DFT results

* Ga2SnGeS6 [Fdd2], on the r2SCAN+rVV10 structure: CAM-B3LYP theoretical smallest direct gap 4.93 eV
* V2CAs MAX phase: HSEsol length of lattice vector a 3.061 Å, unit-cell parameter c 11.071 Å [measured: a = 3.113 Å (powder, X-ray diffraction)]
* Bi12 O20 Si1 [I23, cubic]: r²SCAN cohesive energy per atom 4.16 eV atom⁻¹
* MAX-phase Cr2AlC: r2SCAN+D4 single-crystal elastic constant C33 357 GPa, single-crystal elastic constant C44 134 GPa, single-crystal elastic constant C66 144 GPa
* zinc-blende AlAs [F-43m]: HSE06 (remark: of the electrons alone, at long wavelengths) refractive index (RI) 2.86, birefringence δ 0.000 [measured: refractive index = 3.1 (at 676.6 nm)]
* Bi4 Ce3 Pd3 [I-43d, cubic]: AM05 theoretical smallest direct gap 0.27 eV
* Br6 Te1 Tl2 [P4/mnc, tetragonal]: HSE06 theoretical smallest direct gap 3.04 eV [measured: optical gap = 2.06 eV (optical)]
* S3 Th2 [Pnma, orthorhombic]: r²SCAN length of lattice vector a 10.879 Å, b-axis length 3.931 Å, unit-cell parameter c 10.995 Å [measured: a = 10.99, b = 3.96, c = 10.85 Å (diffraction, on the paper's own axes)]
* SiS2-type BeCl2: MS2 length of lattice vector a 5.636 Å, b-axis length 10.326 Å, unit-cell parameter c 5.233 Å [measured: a = 5.285, b = 9.807, c = 5.227 Å (diffraction, on the paper's own axes)]
* Eu1 Li1 P1 Se4 [Ama2, orthorhombic]: r2SCAN+D3 length of lattice vector a 9.740 Å, b-axis length 9.829 Å, unit-cell parameter c 7.322 Å [measured: a = 10.559, b = 10.415, c = 6.492 Å (crystal structure refinement, on the paper's own axes)]
* B1 LaP: r²SCAN average volume per atom 28.0 Å3/atom [measured: volume = 27.18 Å³/atom (diffraction)]
* MoBr3 [Pmmn]: r²SCAN spin moment of molybdenum 1.92 μ_B